| Crystal | Symmetry | Case | Method | Volume [Å³ per atom] | experiment |
|---|---|---|---|---|---|
| GeTeF6 | R-3, rhombohedral | - | PBEsol | 19.7 | - |
| elemental tin | Pm-3m, cubic | - | PBEsol | 27.9 | Sn (I41/amd): volume 27.06 Å³/atom (298 K, diffraction) |
| FeCoAl2 | I4/mmm, tetragonal | - | MACE-MPA-0 (machine-learned potential) | 11.6 | - |
| ordered InAs0.875Sb0.125 | P-4m2, tetragonal | +2.4% (001) biaxial strain | HSE06 | 29.9 | - |
| ordered InAs0.4Sb0.6 | R-3m, rhombohedral | - | PBEsol | 25.5 | - |
| PtSn4-type IrSn4 | - | -2.4% (010) biaxial strain | r²SCAN | 22.6 | unstrained IrSn4 (I41/acd): volume 22.66 Å³/atom (diffraction) |
| LaTa2Si2C | P4/mmm | - | rVV10 | 17.9 | - |
| InAl3BN5 | R3m, rhombohedral | - | PBEsol | 10.5 | - |
| WNi2 | C2/m | - | HISS | 12.0 | - |
| Ti4GaC2O | P-6m2 | - | PBEsol | 11.5 | - |
| half-Heusler MgCuSb | - | +1.5% (001) biaxial strain | PBEsol+D3(BJ) | 18.9 | unstrained MgCuSb (F-43m): volume 19.55 Å³/atom (diffraction) |
| Ti4RuFe3 | I4/mmm, tetragonal | external pressure of 6 GPa | PBEsol | 12.5 | - |
| NbRh3 | P63/mmc | - | rVV10 | 15.2 | NbRh3 (Pm-3m): volume 14.43 Å³/atom (diffraction) |
| Au2AsBi | I-42d, tetragonal | - | PBEsol | 24.3 | - |
| IrCu3 | C2/m, monoclinic | +1% (001) biaxial strain | PET-MAD-S 1.6 (machine-learned potential) | 12.4 | - |
| elemental rhodium | - | -1% (110) biaxial strain | AM05 | 13.2 | unstrained Rh (Fm-3m): volume 13.75 Å³/atom (diffraction) |